Computed values

vdW-DF3-opt2 predicts that Nb3Si2S6F6 [Cm] has a volume per atom of 18 A^3/atom.

QSGW with the vertex gives In4As3P [P-43m] a bandgap Eg (QSGW + vertex) of 0.65 eV and a vertex-corrected QSGW direct band gap of 0.65 eV.

DFT-r2SCAN gives a neutral In vacancy in In2Ti2Mo2N3 [R-3m] (In-rich) a formation energy E_f of 0.7 eV.

DFT-r2SCAN gives Ta6Hf2C7 [#212] a volume per atom of 12 A^3/atom.

DFT-r2SCAN gives HfNb2C3 [P-3m1] a modulus of rigidity of 212 GPa and a modulus of elasticity in tension of 511 GPa.

DFT-r2SCAN gives AuPd8Sr7F48 [#2] (remark: the magnetic order is undecided) a magnetic moment per atom of 0.0 μB/atom.

r²SCAN+U gives Mo2CuO7 [#2] a compression modulus of 59 GPa.

DFT-r2SCAN predicts that Cu2AgO4 [#4] has a crystallographic density Dx of 6.45 g/cm³, an energy above the convex hull of competing phases of 46 meV/atom, an atomisation energy per atom of 3.62 eV per atom and a DOS(EF) of 0.10 per eV per atom.

DFT-HSE06 gives CsSr3Cu11AuO16 [C2/m] (remark: the magnetic order is undecided) a maximum atomic magnetic moment μ_max of 0.70 μ_B, a magnetisation μ0M of 0.00 T and a min(E_non-FM) − EFM of -80 meV per magnetic atom.

r²SCAN+U gives VSbO5(31-1) surface [#9] (remark: with the NH3 split) an Ead of NH3 on a metal(loid) cation of -2.51 eV.

r²SCANh gives Mg46N31H3 [#1] a computed band gap of 2.4 eV.

DFT-r2SCAN predicts that the (001) surface of Ti2Ir2SnTe [I-42d] has an E_surf of 1.9 J/m².

DFT-r2SCAN predicts that W8Nb2TiCsSi22N44(010) surface [#6] has an E_surf of 0.1 J/m².

r²SCAN+rVV10 gives SnAu4S2F4 [#128] a crystallographic density Dx of 6.74 g/cm³, an energy above the convex hull of competing phases of 286 meV/atom and an atomisation energy per atom of 3.54 eV per atom.

DFT-r2SCAN predicts that BiSn2Pt2NiZr2Lu(100) surface [#20] (non-spin-polarized) (remark: may be polar) has an E_surf of 1.6 J/m².

r²SCAN+U gives KNiBO3 [P213] an enthalpy of formation of -2.0 eV per atom.

r²SCAN+rVV10 gives a neutral O vacancy (VO) in CaFe4As2O24S4 [#2] (O-rich growth conditions) a formation energy E_f of 2.2 eV.

DFT-r2SCAN gives NbTaC2 [#187] a volume per atom of 11 A^3/atom.

HSEsol predicts that CaBi2O6 [P-31m] has a computed band gap of 2.9 eV.

DFT-r2SCAN gives CrCs2O4(100) surface [#36] (non-spin-polarized) an E_surf of 0.2 J/m².

When GaBO3 (R-3c) is measured, the volume is 8.53 Å³/atom (100 K, diffraction). DFT-r2SCAN gives GaBO3 [#15] a volume per atom of 11 A^3/atom.

PET-MAD, on structures that it relaxed and DFT didn't predicts that RhRu3(001) surface [#12] (remark: on (001), O next to Ru, H to Rh and Ru) has an Ea(H2O(g) dissociative adsorption, MLIP//MLIP) of 0.37 eV, a H2O dissociation barrier from the adsorbed state, with energies and relaxed structures from a machine-learned interatomic potential of 0.86 eV and an energy of the H2O dissociation transition state, optimised and evaluated with a machine-learned interatomic potential of 0.37 eV.

DFT-HSE06 gives CsSiF5 [#160] a computed minimum vertical gap between the valence and conduction bands of 7.89 eV.

DFT-r2SCAN gives Ti5Si4 [Pnma] a volume per atom of 15 A^3/atom.